Mo3Co3Ru2 in Pmm2, No. 25 / SevenNet-l3i5 (machine-learned potential) / mean atomic volume: 14 Å3/atom
MnTe2 in P6_3mc, No. 186 / r2SCAN+rVV10 / mean atomic volume: 27 Å3/atom [lab value: MnTe2 (Pa-3): volume 27.89 Å³/atom (diffraction)]
YLu2Ag3 in P4/mmm, No. 123 / SevenNet-l3i5 (machine-learned potential) / mean atomic volume: 23 Å3/atom
S in I4/mmm, No. 139 / DFT (LDA) / mean atomic volume: 20 Å3/atom [lab value: S (Fddd): volume 25.76 Å³/atom (298 K, diffraction)]
La4BiSbS4 in P4/mmm / MACE-MPA-0 (machine-learned potential) / mean atomic volume: 30 Å3/atom
hexagonal ZnSe / DFT (LDA) / mean atomic volume: 22 Å3/atom [lab value: volume 22.39 Å³/atom (diffraction)]
CrMn3Ni2 in Amm2, No. 38 / WC / mean atomic volume: 11 Å3/atom
LaAg7O12 in Im-3 / DFT-r2SCAN / mean atomic volume: 12 Å3/atom